Calculated properties

Measurements on PtFe (P4/mmm) find a saturation moment per atom of 1.7 μB (magnetization). At the DFT (PBEsol) level, intermetallic PtFe in R-3m, #166 shows a magnetic moment of 1.6 μB per atom.

According to DFT (PBE), BaCaOSe in P4/mmm, #123 has an atomic volume of 26 Å³ per atom.

As measured, Mg0.25Zn0.75O (alloy, wurtzite, P63mc) has a band gap of 3.8 eV (film, 300 K, optical absorption). According to PBE0@PBE, the magnesium zinc oxide MgZn3O4 in P3m1, #156 (ε_biax = -1.2% in the (11-20) plane) has a calculated bandgap of 3.8 eV.

In the lab, unstrained MnCr2O4 (spinel, Fd-3m) shows a saturation moment per atom of 0.171 μB (4 K). According to r2SCAN meta-GGA, MnCr2O4 (manganese chromite) in I41md, #109 (ε_biax = +3% in the (100) plane) has a magnetic moment of 0.0 μB per atom.